First-principles data

| Crystal | Symmetry | System | Functional | Remark | Result | measured |
|---|---|---|---|---|---|---|
| Mg2Cu2BiSb | P-4m2 | - | HSE06 hybrid DFT | - | bulk modulus 65 GPa | - |
| Sr2UNiO6 | Fm-3m | - | PBEsol+SOC | - | largest spin moment on one atom 1.413 μB; largest orbital moment on one atom, in size 0.182 μB | - |
| rhombohedral TcCuF6 | R-3 | ε_biax = -0.75% in the (0001) plane | r2SCAN meta-GGA | - | energy relative to the unstrained cell 0.437 meV/atom; mean in-plane stress, positive in tension -0.422 GPa | - |
| Sn3S4Se2 | - | sheet, +3% biaxial strain in its plane | DFT (PBEsol) | doubtful | electron effective mass 0.37 m_e | - |
| TaAl | P4/mmm | - | r2SCAN+SOC | - | density of states within about 0.2 eV of the Fermi level 0.354 states/eV per atom | - |
| Ba2PdSe | R-3m | - | r2SCAN meta-GGA | - | bulk modulus 34 GPa | - |
| Ta5WCo4 | P4/mmm | - | EAM (force field) | - | bulk modulus 173 GPa | - |
| tetragonal potassium niobium oxide | P4mm | ε_biax = +2% in the (110) plane | HSE06 hybrid DFT | - | computed band gap 2.91 eV | - |
| trigonal Al2Co7Ni | P3m1 | under an applied pressure of 20 GPa | EV93 | - | computed band gap 0.00 eV | - |
| fcc Rn | - | fcc (A1) input geometry | BEEF-vdW | - | shear modulus (Hill average) 1.30 GPa; Young's modulus (Hill average) 3.41 GPa; elastic constant C11 3.91 GPa; elastic constant C12 2.55 GPa; elastic constant C44 2.01 GPa | - |
| orthorhombic FeCo3Ni4 | Immm | (100) biaxial strain, ε∥ = +1.6%, ε⊥ = 0 | DFT (PBEsol) | - | magnetic moment 1.26 μB/atom | - |
| monoclinic Cd2MgZn3S6 | Pm | - | r2SCAN meta-GGA | - | computed smallest direct gap 2.181 eV | - |
| AuInTeSe | P4mm | - | DFT (PBEsol) | - | lattice constant a 4.087 Å; lattice constant c 11.42 Å; density 9.027 g/cm³; mean distance to the nearest neighbour 2.762 Å | - |
| BaSrSbBr | R3m | - | r2SCAN meta-GGA | - | bulk modulus 23 GPa | - |
| LaCrO3 | Imma | - | MACE-MPA-0 (machine-learned potential) | without LO-TO splitting | highest zone-center phonon 643 cm-1 | - |
| trigonal Ti3TaTl2C2 | P3m1 | under an applied pressure of 3 GPa | PBEsol+DMFT | - | largest lasting moment of a d shell in the paramagnet 0.103 μB; largest instantaneous moment of a d shell 1.565 μB; mass enhancement of the quasiparticles 1.082 | - |
| tetragonal Ca2NiAu3Ga4 | P-4m2 | ε_biax = +3.6% in the (100) plane | WC | doubtful | density of states within about 0.2 eV of the Fermi level 0.486 states/eV per atom | - |
| orthorhombic TiMoSe4 | Cmm2 | lattice parameters set to WMoSe4 values | SCAN+rVV10 | - | density of states within about 0.2 eV of the Fermi level 0.492 states/eV per atom | - |
| TaS2 | R-3m | - | r2SCAN+D3(BJ) | - | volume 19.5 Å³/atom | TaS2 (Fmm2): volume 35.06 Å³/atom (diffraction) |
| orthorhombic ZrCoGe | Pnma | ε_biax = -0.5% in the (001) plane | r2SCAN meta-GGA | - | lattice constant a 6.510 Å; lattice constant b 3.902 Å; lattice constant c 7.205 Å; density 8.084 g/cm³; mean distance to the nearest neighbour 2.498 Å; shortest distance from Zr to its first shell of neighbours 2.731 Å | - |
| orthorhombic BaAg2SiO3Se | Cmm2 | - | HSE06 hybrid DFT | - | volume 18.3 Å³/atom | - |
| CoRu2Cu | P4/mmm | - | r2SCAN meta-GGA | - | elastic constant C12 143.3 GPa; elastic constant C13 171.0 GPa; elastic constant C33 266.7 GPa; elastic constant C44 144.4 GPa; largest spin moment on one atom 1.438 μB; Poisson's ratio (Hill average) 0.311 | - |
| tetragonal V7Cu | I4/mmm | - | PET-OMAD-S (machine-learned potential) | - | elastic constant C44 20.59 GPa; Poisson's ratio (Hill average) 0.417; longitudinal speed of sound in a polycrystal 5.553 km/s; transverse speed of sound in a polycrystal 2.091 km/s; elastic Debye temperature 302.4 K | - |
| KTlCdSnS4 | I222 | - | TPSSh | - | computed band gap 3.26 eV | - |